{"compound": "rock-salt InP", "space_group": "#225", "system": "+0.5% biaxial strain in the (110) plane", "method": "PBEsol", "average volume per atom [Å^3/atom]": 20.4, "measured": "unstrained InP (F-43m): volume = 25.41 Å³/atom (diffraction)"}
{"compound": "Gd2BiO2", "space_group": "I4/mmm", "system": "+0.5% uniaxial strain along [001]", "method": "r2SCAN", "average volume per atom [Å^3/atom]": 20.9}
{"compound": "V4GePN2", "space_group": "#187", "method": "WC", "average volume per atom [Å^3/atom]": 11.1}
{"compound": "Na2PbHgCl6", "space_group": "#146", "method": "MACE-MPA-0 (machine-learned potential)", "average volume per atom [Å^3/atom]": 28.2}
{"compound": "Au4GaAl3", "space_group": "#123", "method": "MS1", "average volume per atom [Å^3/atom]": 16.1}
{"compound": "Ga5As3Sb2", "space_group": "R3m", "method": "PET-OMAD-S (machine-learned potential)", "average volume per atom [Å^3/atom]": 25.0}
{"compound": "PtAu", "space_group": "#166", "method": "PBEsol", "average volume per atom [Å^3/atom]": 15.9}
{"compound": "SnHf2SiO8", "space_group": "#65", "method": "SG4", "average volume per atom [Å^3/atom]": 11.1}
{"compound": "Hf2ZrTiO8", "space_group": "#35", "method": "SevenNet-0 (machine-learned potential)", "average volume per atom [Å^3/atom]": 12.4}
{"compound": "AlP", "space_group": "#136", "system": "+1.5% biaxial strain in the (100) plane", "method": "GFN1-xTB (tight binding)", "average volume per atom [Å^3/atom]": 22.9}
{"compound": "BeAg2TiSe4", "space_group": "I-4", "system": "at 3 GPa", "method": "r2SCAN", "average volume per atom [Å^3/atom]": 22.3}
{"compound": "Zr2S2SeTe", "space_group": "P3m1", "system": "+1% biaxial strain in the (0001) plane", "method": "HSE06+D3(BJ)", "average volume per atom [Å^3/atom]": 23.9}